In experiments on CuGeO3 (Pmma), the volume is 11.95 Å³/atom (diffraction).
Task: estimate the DFT-PBE result for orthorhombic CuGeO3.
Answer: cell volume per atom 14.1 Å3/atom

Experimentally, BeBr2 (Ibam) has a volume of 26.77 Å³/atom (diffraction).
Task: estimate the MACE-MPA-0 (a learned potential that was trained on PBE), at its own relaxed structure and not DFT's result for BeBr2 in Ibam.
Answer: cell volume per atom 32.8 Å3/atom

When CsCdAuS2 (Cmme) is measured, the volume is 27.93 Å³/atom (diffraction).
Task: estimate the revPBE result for CsCdAuS2 in Cmme.
Answer: cell volume per atom 32.4 Å3/atom

In experiments on AgAlTe2 (I-42d), the volume is 29.31 Å³/atom (diffraction).
Task: estimate the r²SCAN+D4 result for chalcopyrite AgAlTe2.
Answer: cell volume per atom 30.3 Å3/atom

Experiment gives FeP4 (C2221) a volume of 14.13 Å³/atom (diffraction).
Q: What does vdW-DF2 give for alpha-FeP4 in P21/c?
A: The cell volume per atom is 16.0 Å3/atom.

In the lab, NaLiHSiB3O8 (P21/c) shows a volume of 9.90 Å³/atom (298 K, diffraction).
Task: estimate the vdW-DF-cx result for NaLiHSiB3O8 in P21/c.
Answer: cell volume per atom 10.0 Å3/atom

Measurements on RbTiO(AsO4) (Pna21) find a volume of 14.89 Å³/atom (295 K, diffraction).
Q: What does r²SCAN+D4 give for RbTiO(AsO4) in Pna21?
A: The cell volume per atom is 14.8 Å3/atom.

Measurements on PbMoO4 (I41/a) find a volume of 14.88 Å³/atom (diffraction).
Q: What does rev-vdW-DF2 give for scheelite-type PbMoO4?
A: The cell volume per atom is 15.1 Å3/atom.

Q: What does r²SCAN+D4 give for ErCl3 in C2/m?
A: The cell volume per atom is 29.9 Å3/atom.

In the lab, In2O3 (Ia-3) shows a volume of 12.94 Å³/atom (diffraction).
Task: estimate the PET-OMat (a learned potential that was trained on PBE), at its own relaxed structure and not DFT's result for bixbyite In2O3 in Ia-3.
Answer: cell volume per atom 13.7 Å3/atom

As measured, RhSi (P21/c) has a volume of 13.04 Å³/atom (diffraction).
Q: What does PBE0 give for RhSi in P21/c?
A: The cell volume per atom is 12.9 Å3/atom.

In the lab, LaRu2 (Fd-3m) shows a volume of 19.49 Å³/atom (diffraction).
Q: What does PBE+D3 give for cubic Laves phase LaRu2?
A: The cell volume per atom is 18.5 Å3/atom.

In the lab, HoN (Fm-3m) shows a volume of 14.44 Å³/atom (diffraction).
Task: estimate the rVV10 result for HoN in Fm-3m.
Answer: cell volume per atom 14.8 Å3/atom

Q: What does r²SCAN0 give for K2Sn2S5 in C2/c?
A: The cell volume per atom is 26.6 Å3/atom.

Experimentally, BaCu2GeS4 (P31) has a volume of 21.65 Å³/atom (diffraction).
Q: What does SCAN give for BaCu2GeS4 in P3121?
A: The cell volume per atom is 21.6 Å3/atom.

When PrNi5 (P6/mmm) is measured, the volume is 14.17 Å³/atom (diffraction).
Task: estimate the OFR2 result for PrNi5 in P6/mmm.
Answer: cell volume per atom 13.6 Å3/atom